First-principles data

DFT-PBE gives the (0001) face of trigonal intermetallic Mg$_3$Au (space group P-3c1, #165) (12.9 Å film) a work function of 3.32 eV.

DFT-PBE predicts that TaNbAsP (space group P3m1) has a bulk modulus of 179 GPa.

DFT-PBE gives rhombohedral Cd$_2$GeHfO$_6$ (space group R3, #146) a volume of 11.8 Å³ per atom.

MACE-MPA-0 (machine-learned potential) gives Li2IrReO6 (space group R-3) an elastic constant C44 of 100.1 GPa.

DFT-PBE gives the (11-20) face of rhombohedral potassium bismuth sulfide KBiS$_2$ (space group R-3m, #166) (12.3 Å film) an electron affinity of 2.59 eV.

PET-OMat-S (machine-learned potential) predicts that monoclinic AlBGa$_2$N$_2$P$_2$ (space group Pm, #6) has an energy of formation of -0.38 eV per atom.

DFT-PBEsol predicts that the (11-20) face of hcp Tl (10.3 Å film) has a surface energy of 0.43 J/m². Measurements on Tl (phase not stated) find a mean surface energy of 0.562 J/m² (525 to 559 K).

DFT-PBE predicts that orthorhombic scandium nickel silicide ScNiSi (space group Pnma, #62) has a density of states within about 0.4 eV of the Fermi level of 0.527 states/eV per atom.

AM05 predicts that tetragonal AsSiTa (space group P4/nmm, #129) has a density of states within about 0.4 eV of the Fermi level of 0.236 states/eV per atom.

PET-OMAD-S (machine-learned potential) gives the (0001) face of hexagonal NbSi$_2$ (6.6 Å film) a surface energy of 2.13 J/m².

DFT-PBE predicts that rock-salt CaO has a calculated smallest direct gap of 4.043 eV. In experiments on it, the smallest direct gap is 6.88 eV (NaCl type, single crystal, 2 K, direct gap at X point).

PET-OMat-S (machine-learned potential) predicts that orthorhombic tantalum chromium niobium carbide Ta$_3$Cr$_2$NbC$_6$ (space group Pmm2, #25) has an energy of formation of -0.31 eV per atom.

MACE-MPA-0 (machine-learned potential) gives the (001) face of monoclinic tantalum oxide Ta$_2$O$_5$ (space group C2/m, #12) (3.4 Å film) a surface energy of 0.80 J/m².

DFT-r2SCAN gives the (100) face of tetragonal lanthanum iridium germanide LaIrGe$_3$ (space group I4mm, #107) (8.9 Å film) (remark: doubtful: it includes the strain energy of another functional's geometry) a surface energy of 1.08 J/m².

DFT-PBEsol predicts that the (001) surface of FeB-type MnB (space group Pnma) (4.1 Å film) (remark: doubtful) has a work function of 4.98 eV.

DFT-PBEsol predicts that the (010) face of orthorhombic gallium aluminum phosphide GaAl$_2$P$_3$ (space group Imm2, #44) (5.8 Å film) has an electron affinity of 5.07 eV.

DFT-HSE06 gives the (0001) face of hexagonal potassium phosphide K$_3$P (space group P6$_3$/mmc, #194) (10.1 Å film) a calculated band gap of 0.72 eV.

DFT-PBEsol gives a neutral nitrogen vacancy (V$_\text{N}$) (site 1 of 8) in monoclinic GeN$_8$Si$_5$ (space group Pm, #6) (28-atom cell) a calculated widest gap near the Fermi level of 1.381 eV and a calculated gap between filled and empty levels of 0.079 eV.

DFT-HSE06 predicts that the (010) face of cotunnite-type CaH$_2$ (space group Pnma, #62) (3.5 Å film) has an electron affinity of 1.26 eV.

DFT (LDA) predicts that substitutional zinc on the mercury site (Zn$_\text{Hg}$) (site 2 of 3) in monoclinic cadmium mercury telluride CdHg$_2$Te$_3$ (space group P2, #3) (1 in 8) has a lattice constant a of 6.409 Å, a lattice constant b of 6.412 Å, a lattice constant c of 10.12 Å, a mean distance from the doped site to its 4 nearest neighbours of 2.632 Å and a change in volume per atom of -1.779 %.

PBE+D3(BJ) predicts that the (110) face of orthorhombic AgAsIP (space group Pmm2, #25) (8.2 Å film) has a work function of 5.12 eV.

DFT-PBE predicts that rhombohedral gallium aluminum nitride GaAl$_2$N$_3$ (space group R3, #146) has a calculated band gap of 3.19 eV. As measured, GaAl2N3 (alloy, P63mc) has a band gap of 4.87 eV (film, optical transmittance and reflectance).

DFT-r2SCAN predicts that cubic molybdenum oxide MoO$_2$ (space group Fd-3m, #227) has a volume of 11.5 Å³ per atom. In the lab, MoO2 (P21/c) shows a volume of 10.83 Å³/atom (diffraction).

PET-MAD-S 1.6+D3(BJ) (machine-learned potential) predicts that In substituting for Sn in Ba2TiSnO6 (space group Fm-3m) (1 in 4) has a substitution energy of 1.53 eV.

DFT-PBEsol predicts that the (100) face of tetragonal intermetallic FeCoNi (space group I4mm, #107) (6.1 Å film) has a work function of 4.46 eV.

DFT-r2SCAN gives the (11-20) face of NiAs-type CrTe (6.1 Å film) a net moment of 2.00 μB per atom.

rev-vdW-DF2 predicts that a sheet of WMoSe3Te (space group Pmn21) (2 layers) (remark: doubtful) has an electron affinity of 4.56 eV.

PBEsol+D3 gives the (110) surface of zinc-blende GaN (space group F-43m) (7.9 Å film) (remark: doubtful: it includes the strain energy of another functional's geometry) a surface energy of 2.34 J/m².

DFT-PBE gives cuprite Cu$_2$O a shear modulus (Hill average) of 8.38 GPa, a Young's modulus (Hill average) of 24.51 GPa, an elastic constant C11 of 124.5 GPa, an elastic constant C12 of 105.4 GPa, an elastic constant C44 of 7.68 GPa and a Poisson's ratio (Hill average) of 0.464. Measurements on it find a shear modulus of 10.3 GPa (Cu2O type, 293 K, Hill average from single-crystal elastic constants, ultrasonic pulse), a Young's modulus of 30.12 GPa (cuprite), a C11 of 121 GPa (cuprite, simple cubic, quoted earlier experiment), a C12 of 100.3 GPa (pulse-echo), a C44 of 12.1 GPa (pulse-echo) and a Poisson's ratio of 0.455 (Cu2O type, Hill average from single-crystal elastic constants, ultrasonic pulse).

DFT-PBE predicts that a neutral titanium antisite on the strontium site (Ti$_\text{Sr}$) in tetragonal strontium titanium tin oxide Sr$_2$TiSnO$_6$ (space group I4/m, #87) (30-atom cell) has a mean outward shift of the defect site's first shell of neighbours of -0.109 Å and a largest shift of a host atom of 1.319 Å.

DFT-PBE gives the (100) face of orthorhombic AlAsPSc (space group Pmn2$_1$, #31) (8.2 Å film) (remark: doubtful: the cells may differ in a second way, such as a distortion that only some of them made, so their differences needn't come from the stated change) a calculated band gap of 0.72 eV.

DFT-PBEsol predicts that Sn substituting for Ge (site 1 of 2) in R8 Ge (space group R-3) (6.25% Sn) has a lattice constant a of 9.970 Å, a lattice constant c of 5.900 Å, a mean distance from the doped site to its 4 nearest neighbours of 2.656 Å and a change in volume per atom of 2.837 %.